## Ru4Ir3 (P63/mmc), no spin
r²SCAN results
cell volume per atom: 14 Å³/atom

## mohite (Cu₂SnS₃) (#9)
B3LYP results
cell volume per atom: 22 Å³/atom
lab value: volume 20.06 Å³/atom (293 K, diffraction)

## NbVSi₄ (#3)
r²SCAN results
cell volume per atom: 14 Å³/atom

## Sr2Hf7O16 (R-3)
r²SCAN results
cell volume per atom: 13 Å³/atom

## Ag3AuIr4(SO4)8 (C2/m)
HSE06 results
cell volume per atom: 14 Å³/atom

## Zr₃₀Nb₆C₃₀F (#8), spin polarisation off
r²SCAN results
cell volume per atom: 14 Å³/atom

## Zr2TiN (Immm)
r²SCAN results
cell volume per atom: 17 Å³/atom

## CdAs2 (I4122)
r²SCAN+rVV10 results
cell volume per atom: 25 Å³/atom